According to PBE0-D3(BJ)/SMD//B3LYP-D4, the aqueous cleavage of the Si-Si bond of SiH3-SiH3 (a cluster model of silicon) by HF with HCl (adduct-free direct pathway, 1 M etchant as a preformed complex, 3 added explicit waters) (remark: this method missed its lab check) has a free energy of the pre-reaction complex with respect to the isolated reactants at 25 °C of 30.9 kJ/mol, a free-energy barrier from the separated reactants for Si–F bond formation and Si–Si bond cleavage with 2 hydrogen transfers at 25 °C of 116.9 kJ/mol and a ΔG of the product complex vs. separated reactants (25 °C) of -43.9 kJ/mol.

At the r2SCAN+rVV10 level, an unsupported w-ZnO(10-10) film (P6_3mc, 6 cation layers) (without adsorbed species) (remark: not checked against measurements) shows a mid-film polar off-centering as a proportion of bulk, measured along the bulk off-centering direction of 101 %, a magnitude of the in-plane cation–anion polar displacement at the film center of 0.629 Å and a magnitude of the out-of-plane cation off-centering relative to the anions at the slab center of 0.001 Å.

According to r2SCAN meta-GGA, tetragonal LuB2C2 (space group No. 127) has a lattice parameter a of 5.303 Å and a unit-cell edge length c of 3.441 Å. When LuB2C2 (P4/mbm) is measured, a = 5.321, c = 3.447 Å (diffraction).

According to harmonic transition-state theory on rev-vdW-DF2, the formation of 2 O* from surface-bound O2 on the (111) facet of Ir with an adlayer of 3.1 acetylacetonate ligands per nm² (1.61 nm² cell, acac: acetylacetonate) (remark: this method missed its lab check on clean surfaces' barriers; the layer has a lower arrangement that the search missed; the barrier may be far too high, as the path may not begin at the reactant's lowest pose; counts from the reactant's rearranged layer; the top may be too high, as its layer is in a higher form than the reactant's; the search may have missed a lower arrangement of the layer; any barrier to entering the layer is left out) has a base-10 logarithm of the reaction probability per incident gas molecule at 300 °C, if not blocked by the layer of 0.0.

At the HSE06 on r2SCAN geometries level, an O atom (bonded to 2 In and 1 Ga; to 2 In and 2 Ga without the defect; 3.27 Å from the defect) at an O vacancy (charge +2; the missing O was bonded to 1 Ga and 3 Zn; nearest metals Zn at 2.1 Å, Zn at 2.6 Å, Zn at 2.7 Å, Ga at 2.9 Å and In at 3.5 Å) in InGaZnO4 with an amorphous structure (remark: such values missed their lab check; a learned potential made the glass) shows an oxygen-17 quadrupolar coupling C_Q of 4.63 MHz.

At the r2SCAN+rVV10 level, tricarbonyl(trimethylenemethane)ruthenium adsorbed on a full inhibitor layer of aniline (bound by aniline → C6H6N* + ½ H2; 5.4 per nm²) on clean Cu(111) (lateral cell area: 1.48 nm²) (remark: not checked against measurements) shows an adsorption energy for molecular (undissociated) adsorption, negative if favourable of -0.37 eV.

At the PBEsol on r2SCAN geometries level, Ru on Ti's site in amorphous Ru50Ti50 (mean over sites) (remark: not checked against measurements; a learned potential made the glass; only 1 site gave a value; sites were chosen for an easy hop of the host's atom) shows an E_b(solute–V_Ti), neighbouring pair, positive for attraction of 0.03 eV and a migration barrier into a neighboring Ti vacancy of 1.35 eV.

According to r2SCAN+rVV10//rev-vdW-DF2, the step in which adsorbed CH3N(CH2)CH3 and adsorbed O react to give adsorbed CH3N(CH2)CH2 and adsorbed OH on Mo(110) (remark: the same calculation in rev-vdW-DF2 missed its lab check) has an E_TS − E_IS, with the reactants adsorbed separately as the initial state of 1.35 eV.

According to HSE06 on r2SCAN geometries, a Zn atom (bonded to 4 O at 1.88 to 2.01 Å) in amorphous In-Ga-Zn oxide (In:Ga:Zn = 2:2:1) (defect-free, quenched sample 6) (remark: such values missed their lab check; a learned potential made the glass) has a ⁶⁷Zn quadrupolar coupling constant C_Q of 13.7 MHz.

At the CCSD(T)//ωB97X-D3(BJ) level, the electron-induced dipolar dissociation of gaseous CoOBr into Br⁻ and CoO⁺ (remark: not checked against measurements) shows a thermodynamic threshold (T = 0 K) of 8.87 eV.

According to PW6B95-D3(BJ)//ωB97X-D3(BJ), the gas-phase proton-transfer reaction BBr3 + CH3OH → BBr2OCH3 + HBr (remark: the same calculation in ωB97M-V missed its lab check on activation energies) has a ΔH‡(298 K) relative to separated reactants on the singlet surface of 10.7 kJ/mol.

According to scalar-relativistic ωB97M-V, an isolated pair of neutral Ne and Hf atoms (lowest electronic state found, relative to the separate atoms) (remark: not checked against measurements; lacks spin-orbit coupling, which matters here) has an interaction energy at a separation of 1.4 Å of 13.47 eV, an interaction energy at a separation of 1.5 Å of 8.784 eV, an interaction energy at a separation of 1.6 Å of 5.822 eV, an interaction energy at a separation of 1.8 Å of 2.674 eV, an interaction energy at a separation of 2 Å of 1.316 eV and an interaction energy at a separation of 2.2 Å of 0.733 eV.

At the DFT (PBEsol) level, the band of the O-H stretch of OH bonded to Si (the higher in wavenumber of 2 such; 2 modes per cell) at the reacting site after the step Hf-O-H* + HfCl4 → Hf-O-HfCl3* + HCl (earlier: HfCl4 binds at O-H and loses Cl as HCl, then H2O replaces the grafted group's Cl with OH, releasing HCl (three times)) on α-cristobalite SiO2(101) with a single-silanol density of 4.9 nm⁻² (lateral cell size 1.6 nm²) (remark: such values missed their lab check in r2SCAN+rVV10; the product may have lower forms) shows an ω_harm (intensity-weighted mean) of 3636 1/cm.

According to HSE06 on r2SCAN geometries, an O atom (bonded to 3 In; 2.25 Å from the defect) at interstitial H (charge -1; as a hydroxyl; nearest metals In at 2.4 Å, In at 2.7 Å, In at 2.7 Å, In at 2.7 Å and In at 2.8 Å) in a-InZnO (In:Zn = 5:1) (remark: such values missed their lab check; a learned potential made the glass; it may ionize in a larger cell; metals trap two of the electrons, and in HSE06 such forms are almost never as stable as charge +1) has an oxygen-17 quadrupolar coupling C_Q of 5.71 MHz.

According to ωB97M-V//ωB97X-D3(BJ), the gas-phase dissociative electron attachment e⁻ + WOCl4(NCMe) → WOCl3(NCMe)⁻ + Cl (NCMe: acetonitrile) (remark: not checked against measurements; a ground state's spin is unsure) has a thermodynamic threshold (T = 0 K) of 0.57 eV.

According to harmonic transition-state theory on rev-vdW-DF2, *CH2CHCH2O → *CH2CHCHO + *H over Ru(0001) (remark: this method missed its lab check on barriers) has a log₁₀ of the forward rate constant k_f (s⁻¹) at 200 °C of 9.6, a log₁₀ of the forward rate constant k_f (s⁻¹) at 300 °C of 10.2, a log₁₀ of the forward rate constant k_f (s⁻¹) at 400 °C of 10.7 and a log10(k_rev/s⁻¹) at 300 °C, per site at unit coverages of 4.8.

According to r2SCAN+rVV10 with HSE06 band edges + a hydrogenic model with r2SCAN's band mass, an As_Sn center in α-SnO (under the most favourable growth conditions for the dopant, Δμ_As = -0.2 eV and Δμ_Sn = 0 eV relative to the elemental phases) (remark: an unsure finite-size correction; not checked against measurements) has an E_f(q = 0, E_F = E_VBM) of 2.08 eV.

At the HSE06 on r2SCAN geometries level, Te_Sb at the (111) CTB in cubic GaSb (space group No. 216) (rotation twin, q = +1) (remark: not checked against measurements) shows a dopant segregation energy at the site closest to the fault plane, taken from the side of the polar fault with the lower dopant energy, negative values meaning segregation is favored of -0.017 eV.

According to optB86b-vdW on r2SCAN geometries, a Fe_i center in cubic TiN (space group No. 225) (remark: not checked against measurements) has a dissolution energy of Fe, referenced to bulk Fe of 6.31 eV.

At the r2SCAN meta-GGA level, a Ga atom (with a share of the trapped electrons; neighbours O at 1.83, 1.88 and 1.95 Å; nearest metal Ga at 2.87 Å; 1.61 Å from the defect) at an O vacancy (charge 0; the missing O was bonded to 2 Ga and 1 Zn; nearest metals Ga at 1.6 Å, Ga at 1.7 Å, Zn at 1.8 Å, Ga at 3.7 Å and Zn at 3.9 Å) in amorphous In-Ga-Zn oxide (In:Ga:Zn = 1:3:2) (remark: not checked against measurements; a learned potential made the glass; with the core hole its sign may differ) shows a ΔE_B(Ga 1s, initial state) with respect to the pristine-film Ga average of 0.13 eV and a Ga 1s BE shift (initial state only, same atom, defective minus pristine) of 0.43 eV.

At the HSE06-D3//r2SCAN+rVV10 level, NH3 adsorbed on bare InAs(110) (coverage 0.64 per nm², intact) (remark: the same calculation in r2SCAN+rVV10 missed its lab check) shows an energy of adsorption, negative when adsorption is favorable of -1.17 eV.

At the RPBE level, Mo_5 on clean tetragonal W2N(001) (β-Mo2N structure) (unreacted with the surface) (remark: the same calculation in r2SCAN+rVV10 missed its lab check; rests on an intact structure that is metastable against reacting with the surface; the surface is metastable, as it has a lower form) shows an energy of the heaped or upright form less the flat-lying form of -0.14 eV.

According to ωB97M(2)//PBE0-D3(BJ), the gas-phase reaction AuMe(NCMe) → AuMe + MeCN (NCMe: acetonitrile) (remark: this method missed its lab check) has a bond dissociation enthalpy (BDE) at 298 K of 113.0 kJ/mol.

According to DFT (PBEsol), rutile TiO2 with 2 Ti replaced by Al and 1 oxygen vacancy in a supercell of 16 formula units (lowest arrangement found, (101) film strained 50% of the way to the lattice of RuO2, space group P1, the ideal rutile cell's axes, single domain at 0 K and fixed strain) (remark: the same calculation in r2SCAN+rVV10 missed its lab check; the rutile cell can't hold a distortion that may lower it; for one orientation of the dopants; the cell is polar, so this may be a frozen ferroelectric's response; undoped rutile TiO2 comes out much too soft) has a minimum eigenvalue of the total (electronic + ionic) dielectric tensor of 68.9, a middle eigenvalue of the static dielectric tensor of 137 and a largest eigenvalue of the static dielectric tensor of 480.

At the ωB97M-V//ωB97X-D3(BJ) level, Br⁺ fragment ion production via e⁻ + CBrI → CI + Br⁺ + 2e⁻ in the gas phase shows a thermodynamic threshold (T = 0 K) of 14.39 eV.

According to HSE06-D3(BJ)//r2SCAN+rVV10, the reaction Zr* + F* + HCl(g) → ZrCl* + HF(g) at the added Zr atom (originally bonded to 6 F) on β-ZrF4(100) with one added ZrF4 unit (lateral cell area of 1.54 nm²) (remark: not checked against measurements) has an energy change on ligand uptake of 0.20 eV.

At the HSE06 hybrid DFT level, a Sc_i center in Si (total spin moment of 2 μB in the +1 charge state and 3 μB in the 0 charge state) (remark: the spin is unsure; such energies were too low in their lab check) shows a vertical luminescence energy for conduction-band electron capture, initial defect charge +1 of 0.16 eV, a vertical defect-to-conduction-band transition energy, initial charge 0 of 0.27 eV, a photon energy of vertical emission on hole capture at charge 0, if radiative of 0.87 eV and a vertical optical transition energy for hole ionization at q = +1 of 0.98 eV.

According to r2SCAN with semicore states, a Ga atom (bonded to 4 O at 1.83 to 1.89 Å) in Ga2O3 with an amorphous structure (defect-free quenched configuration #1) (remark: such values missed their lab check; a learned potential made the glass) has a ⁷¹Ga C_Q of -9.0 MHz.

According to LAK on r2SCAN geometries, an O atom (bonded to 3 In and 1 Zn; 3.47 Å from the defect) at interstitial H (charge -1; as a hydroxyl; nearest metals In at 2.7 Å, In at 2.8 Å, In at 2.9 Å, In at 3.0 Å and Zn at 3.1 Å) in amorphous InGaZnO_x (In/Ga/Zn molar ratio 3/1/1) (remark: such values missed their lab check; a learned potential made the glass; metals trap two of the electrons, and in HSE06 such forms are almost never as stable as charge +1; includes a lasting rearrangement of the glass) has an oxygen-17 quadrupolar coupling C_Q of 1.63 MHz.

According to r2SCAN meta-GGA, an interfacial Ge dangling bond (Si₂Ge back-bonds) at SiO2 on unstrained Si0.5Ge0.5(001) (0.5 Å into the Si0.5Ge0.5 from interface 2, total charge 0, reaction: Ge• + H2 → Ge-H + H) (remark: one path at one site in one model; the released atom ends up bonded, not free; more than one step, with one saddle converged; the same calculation in HSE06 missed its lab check) has a TS energy referenced to the separated reactants, neutral dangling bond and gas-phase H2 of 1.45 eV.

According to DD-RSH-CAM, a Zn_Zr center in tetragonal ZrSiO4 (space group No. 141) has a (0/-2) defect level above the top of the valence band of 2.25 eV and a (0/-2) defect level below the bottom of the conduction band of 5.73 eV.

At the DD-r2SCAN level, a Sr_Hf center in monoclinic HfO2 (total spin moment of 0 μB in the 0 charge state and 1 μB in the -1 charge state, with a metastable structure in the -1 charge state) (remark: one charge is never the lowest (negative U); the carrier changes its orbital on the way; one vibration describes it poorly; the host also self-traps holes; from an extrapolated curve; such barriers missed their lab check, and real ones can be far lower) shows a height of the crossing point above the initial-state minimum in the configuration coordinate diagram, hole capture at q = -1 of 0.50 eV and a non-radiative hole-capture barrier by Marcus theory, starting from charge state -1 of 0.18 eV.